crystal, symmetry, case, functional, remark, result, experiment
rhombohedral CaInI3, R3m, -, HSE06, -, elastic constant C33 18.53 GPa; elastic constant C44 8.71 GPa; Poisson's ratio (Hill average) 0.293; longitudinal speed of sound in a polycrystal 2.405 km/s; transverse speed of sound in a polycrystal 1.301 km/s; elastic Debye temperature 118.7 K, -
hexagonal Sr2Zn3Al, P-6m2, "biaxial ε_∥ = +2%, (11-20) plane", PET-OMAD-S (machine-learned potential), -, volume 25.2 Å³ per atom, -
orthorhombic Hf4Fe3Co, Pmmm, -, PBEsol+SOC, -, net moment 0.13 μB per atom, -
monoclinic GaNCl, C2/m, -, rVV10, -, mean distance from the Cl site to its first shell of neighbours 2.703 Å, -
tetragonal FeCu8, I4/mmm, -, PBEsol+DMFT, -, largest lasting moment of a d shell in the paramagnet 2.364 μB; largest instantaneous moment of a d shell 2.575 μB, -
monoclinic TiSn3S4Te4, C2, "biaxial ε_∥ = -0.75%, (100) plane", PET-MAD-S 1.6 (machine-learned potential), -, "energy relative to the unstrained cell 0.431 meV/atom; mean in-plane stress, positive in tension -0.327 GPa", -
cubic PdCu4Ga, F-43m, -, r²SCAN, -, energy of formation -0.05 eV per atom, -
In4BP2Sb3, C2, -, PBEsol, -, density 6.737 g/cm³; mean distance to the nearest neighbour 2.670 Å; lattice constant a 3.127 Å; lattice constant b 39.84 Å; lattice constant c 3.873 Å; β of the conventional cell 113.6 °, -
monoclinic InBi3STe5, Cm, -, rVV10, -, hole mass (harmonic mean over directions) 0.433 m_e; shear modulus (Hill average) 14.39 GPa; Young's modulus (Hill average) 36.40 GPa; Poisson's ratio (Hill average) 0.264, -
CdHgS2, Pna21, +0.75% biaxial strain in the (001) plane, HSE06, -, volume 26.0 Å³ per atom, -
hexagonal K2Cu, P6/mmm, -, HSE06, -, elastic constant C44 0.68 GPa, -
InB2N3, P63/m, -, rVV10, without LO-TO splitting, top optical phonon 1096 cm⁻¹, -
B2 PdCu, Pm-3m, -, SevenNet-l3i5 (machine-learned potential), -, volume 13.7 Å³ per atom, volume 13.34 Å³/atom (diffraction)
orthorhombic ZrSSe, Pmn2_1, -, LDA, -, computed band gap 0.39 eV, "ZrSSe (alloy, P-3m1): band gap 1.32 eV (optical absorption)"
trigonal SnF2O3S2, P3_121, -, rev-vdW-DF2, -, energy of formation -1.26 eV per atom, -
monoclinic ordered Cd0.125Hg0.125Zn0.75Te, Cm, under uniaxial strain of +1.5% in the [010] direction, Stillinger-Weber (force field), -, "energy relative to the unstrained cell 1.249 meV/atom; uniaxial stress, positive in tension 0.929 GPa", -